Computed values

ordered PtAl$_{0.75}$Ga$_{0.25}$ in Im$\bar{3}$m was studied in PBEsol (remark: doubtful: the cell and its end members may not have kept one structure), where its excess enthalpy over a mechanical mixture of Pm$\bar{3}$m PtAl and Pm$\bar{3}$m PtGa equals 7.192 meV per atom. Cu1 Ga1 Mg1 Pd1 in F$\bar{4}$3m was studied in LDA (remark: without LO-TO splitting), where its ω$_{max}$(Γ) equals 298 cm^-1. Within EAM (force field), FePdPt2 in P4/mmm (-1.5% uniaxial strain along [110]) is found to have a strain energy per atom of 2.148 meV per atom and a uniaxial normal stress (compression negative) of -3.353 GPa. Within PBEsol, BaLa2Zn2 in Cmmm is found to have a formation enthalpy of -0.12 eV per atom. Al2 O3 S3 Si2 in P1 was studied in SevenNet-0 (machine-learned potential), where its formation enthalpy equals -1.61 eV per atom. Within HSE06, CsK2BiF6 in R3 (remark: without LO-TO splitting) is found to have an ω$_{max}$(Γ) of 423 cm^-1. Within WC, O2 Sb1 Sc4 Te1 in P$\bar{6}$m2 is found to have a computed VBM–CBM gap of 0.00 eV. Within r2SCAN+D3(BJ)-ATM, Cl1 F3 Li2 Pd1 in Amm2 (remark: doubtful) is found to have a direction-averaged optical dielectric constant of 3.340 and a directionally averaged long-wavelength refractive index of 1.827. Within MS1, Mo3 Nb2 Ta1 in Amm2 is found to have a density of states within about 0.2 eV of the Fermi energy of 0.633 states/eV per atom. Within HLE17, Ga2 N5 P1 Si2 Sr2 in P1 is found to have an effective mass of electrons of 0.38 m0. Within PET-OMAD-S (machine-learned potential), HfTi3P2 in I4mm is found to have a lowest zone-centre optic mode frequency (negative when imaginary) of 125.7 cm^-1. Within PBEsol, Cd6 Hf1 O8 in Fm$\bar{3}$m is found to have a bulk modulus B$_{0}$ of 126 GPa. ordered In$_{0.25}$Ga$_{0.75}$Te$_{0.25}$Se$_{0.75}$ in Cm was studied in r2SCAN+D3(BJ), where its mean atomic volume equals 27.5 Å³/atom. ordered In$_{0.75}$Al$_{0.25}$Sb$_{0.5}$As$_{0.5}$ in R3m (-2.4% (0001) biaxial strain) was studied in MACE-MPA-0 (machine-learned potential) (remark: without LO-TO splitting), where its ω$_{max}$(Γ) equals 318 cm^-1. Al3 Co4 Si1 in Im$\bar{3}$m was studied in PET-OMat-S (machine-learned potential), where its bulk modulus B$_{0}$ equals 187 GPa. Within HSE06, Zn1 Zr3 in P6$_{3}$/mmc (remark: doubtful: the average over energy may be far from the value at the Fermi level itself, and can even change the other way) is found to have a density of states within about 0.2 eV of the Fermi energy of 1.068 states/eV per atom. Within HSE06, Ag1 Au1 Se6 Sr2 Y2 in Amm2 is found to have a computed VBM–CBM gap of 2.14 eV. delafossite silver indium oxide ([1$\bar{1}$00] axis strained by +2.4%, remaining dimensions unchanged) was studied in GW (G0W0@r2SCAN), where its computed VBM–CBM gap equals 1.66 eV. Experimentally, AgInO2 (R-3m) has an optical gap of 2.1 eV (from a Tauc plot, at an unstated temperature, by diffuse reflectance, on a powder). ordered Sn$_{0.5}$Si$_{2.5}$N$_{4}$ in Pm was studied in LDA (remark: doubtful: it includes the strain energy of another functional's geometry), where its formation enthalpy equals -1.14 eV per atom. Ag1 Au1 Se2 Sr2 Te4 Y2 in Amm2 was studied in r2SCAN, where its mean atomic volume equals 28.9 Å³/atom. rutile stannic oxide in P4$_{2}$/mnm (+1.2% uniaxial deformation along [100]) was studied in PBEsol, where its computed VBM–CBM gap equals 0.91 eV. In experiments on unstrained SnO2 (rutile, P42/mnm), the band gap is 3.54 eV (298 K, direct). Within r2SCAN, InGa3Sb3As in Pm is found to have a mean atomic volume of 28.7 Å³/atom. Within PET-OMAD-S (machine-learned potential), Nb1 Ta2 in I4/mmm (remark: without LO-TO splitting) is found to have an ω$_{max}$(Γ) of 165 cm^-1. Within rev-vdW-DF2, As5 Mo6 P1 in P$\bar{6}$2m is found to have a formation enthalpy of -0.29 eV per atom. Within GFN1-xTB (tight binding), wurtzite gallium(III) arsenide in P6$_{3}$mc (+1.5% (11$\bar{2}$0) biaxial strain) (remark: without LO-TO splitting) is found to have an ω$_{max}$(Γ) of 212 cm^-1. As measured, GaAs (P63mc) has a highest zone-centre phonon of 267 cm⁻¹ (nanostructure, Raman scattering at room temperature). Br2 Hg1 O2 Sr2 in C2/m was studied in r2SCAN-L, where its formation enthalpy equals -2.13 eV per atom. Within PBEsol, fcc platinum (-0.5% (110) biaxial strain) is found to have a density of states within about 0.2 eV of the Fermi energy of 1.755 states/eV per atom, a mean Fermi speed of 4.387 10⁵ m/s, an intraband plasma frequency ω$_{p}$ (isotropic average) of 8.893 eV, a directionally averaged resistivity–mean free path product of 3.486 10⁻¹⁶ Ω m², a strain energy per atom of 0.670 meV per atom and an average in-plane stress (σ$_{xx}$ + σ$_{yy}$)/2 (tensile > 0) of -1.513 GPa. In experiments on unstrained Pt (Fm-3m), the plasma energy is 6.6 eV (300 K, infrared Drude fit). Within PBEsol, Ca1 O6 Si1 Te1 in P$\bar{6}$c2 (+4.5% uniaxial deformation along [0001]) (remark: without LO-TO splitting) is found to have an ω$_{max}$(Γ) of 796 cm^-1. GaIn6N2As5 in R3m was studied in r2SCAN, where its formation enthalpy equals -0.15 eV per atom. Within HSE06, Hf6 S1 Se5 in P$\bar{6}$2m is found to have a mean atomic volume of 18.7 Å³/atom. Ga5 Pd1 Sc3 in P$\bar{6}$2m was studied in HSE06, where its formation enthalpy equals -0.84 eV per atom. Li2 Mg1 Se4 Si1 in I$\bar{4}$2m was studied in PBEsol, where its computed VBM–CBM gap equals 2.27 eV.